Computed values

r2SCAN gives Ti2Si (I4/mcm) a V/N of 15.4 Å3/atom.
PET-MAD-S 1.6 (machine-learned potential) predicts that Cd2Zn3O5 (R-3m) has a V/N of 11.0 Å3/atom.
PBEsol+SOC predicts that MgYPt4 (F-43m) (on the lattice of MgYNi4) has a density of states N(E) averaged over approximately E_F ± 0.2 eV of 0.476 states/eV per atom.
HSE06 gives SrZnP (No. 12) a ρ of 4.269 g/cm^3, an average distance from each atom to its closest neighbor of 2.691 angstrom, a unit-cell parameter a of 10.29 angstrom, a unit cell dimension b of 4.250 angstrom, a c of 6.651 angstrom and an interaxial angle β in the conventional cell of 100.3 degrees.
HSE06 gives GaGe2Sb (I-42d) a C44 of 49.86 GPa, a Voigt-Reuss-Hill Poisson ratio ν_VRH of 0.216, a theoretical Vickers hardness (H_v, empirical model) of 6.108 GPa, a speed of sound (longitudinal, polycrystalline) of 4.571 km/s, an aggregate shear-wave velocity V_S of 2.751 km/s and a θ_D from elastic constants of 305.1 K.
r2SCAN gives TiSi₃C₄ (No. 160) a hole effective mass m_h* harmonically averaged over directions of 0.700 m_0.
PET-OMat-S (machine-learned potential) gives CaMgLaAg (No. 99) a C44 of 21.80 GPa, a Voigt-Reuss-Hill Poisson ratio ν_VRH of 0.292, a speed of sound (longitudinal, polycrystalline) of 3.517 km/s, an aggregate shear-wave velocity V_S of 1.907 km/s and a θ_D from elastic constants of 206.1 K.
rigid-ion Morse (force field) predicts that tristrontium aluminate (No. 139) ((001)-plane biaxial strain: +0.8%) has a V/N of 13.2 Å3/atom.
LDA predicts that RbSc₂Cl₇ (No. 65) ((001)-plane biaxial strain: +3%) has a computed E_g (direct) of 2.375 eV.
r2SCAN-L predicts that SrCa₂PbTeSe₃ (No. 6) (remark: doubtful) has an electron effective mass of 0.34 m_0.
r2SCAN+D3(BJ)-ATM gives ordered In₂.₅Ga₀.₅S₄ (No. 82) a V/N of 23.0 Å3/atom.
HISS gives W₅Mo₄ (No. 139) ((100)-plane biaxial strain: -1%) a V/N of 15.3 Å3/atom.
r2SCAN+rVV10 predicts that GeSi₁₀C (No. 156) has a V/N of 18.6 Å3/atom.
PBEsol predicts that strontium orthogermanate (No. 11) (at p = 6 GPa) has a V/N of 14.2 Å3/atom.
PET-OMAD-S (machine-learned potential) predicts that CaIrPd (No. 74) has a lowest optical phonon frequency at Γ (imaginary shown as negative) of 75.55 1/cm.
r2SCAN+rVV10 predicts that CuNiGe3O8 (Cm) has a V/N of 10.1 Å3/atom.
sX-LDA predicts that lithium hexafluorostannate (No. 162) has a computed E_g (direct) of 8.630 eV.
PBEsol predicts that CaLa2InS (P4/mmm) (remark: without LO-TO splitting) has an ω_max(Γ) of 402 1/cm.
SevenNet-l3i5 (machine-learned potential) predicts that ordered MnAlSi₀.₂₅Ge₀.₇₅ (No. 107) has a formation energy per atom of -0.26 eV/atom.
PET-MAD-S 1.6 (machine-learned potential) predicts that Ag6TaNbS8 (P-4m2) has a V/N of 28.3 Å3/atom.
HSE12s gives enargite Cu₃AsS₄ ((100)-plane biaxial strain: +1%) a computed E_g (direct) of 1.655 eV, a ΔE vs. the undeformed cell of 1.503 meV per atom and a mean in-plane stress (negative in compression) of 1.280 GPa. In experiments on unstrained Cu3AsS4 (Pmn21), the smallest direct gap is 1.44 eV (optical and photocurrent spectra).
r2SCAN predicts that IrSnTe (P21/c) (remark: without LO-TO splitting) has an ω_max(Γ) of 222 1/cm.
GW (G0W0@r2SCAN) predicts that ordered AlP₀.₂₅As₀.₇₅ (No. 25) (uniaxial strain ∥ [001]: -4.5%, transverse dimensions constant) has a computed E_g (direct) of 1.905 eV.
PBEsol predicts that ordered In₀.₇₅Al₀.₂₅Bi (No. 215) has a B_0 of 37 GPa.
PBEsol gives YLuH₄S₄Cl₂ (No. 6) an orientationally averaged electronic relative permittivity ε_r,∞ of 4.569 and a polarization-averaged long-wavelength refractive index of 2.138.
LDA predicts that Cu2HgSiSe4 (I-42m) has a V/N of 21.4 Å3/atom.
HSE06 gives ordered YAgSe₁.₅S₀.₅ (No. 8) (at p = 2 GPa) a computed E_g (direct) of 2.602 eV.
optB86b-vdW predicts that BaIrTe (No. 187) has a computed bandgap energy of 0.00 eV.
LDA predicts that TiMoS₄ (No. 160) has a formation energy per atom of -1.24 eV/atom.
PBEsol gives Ag₂GaBSe₄ (No. 82) a V/N of 21.4 Å3/atom.
HISS predicts that La4Pt2Cu5Ag (Fmm2) has a computed bandgap energy of 0.00 eV.
PBEsol predicts that Ti₆Mn₃TlCd₂ (No. 65) has a formation energy per atom of -0.19 eV/atom.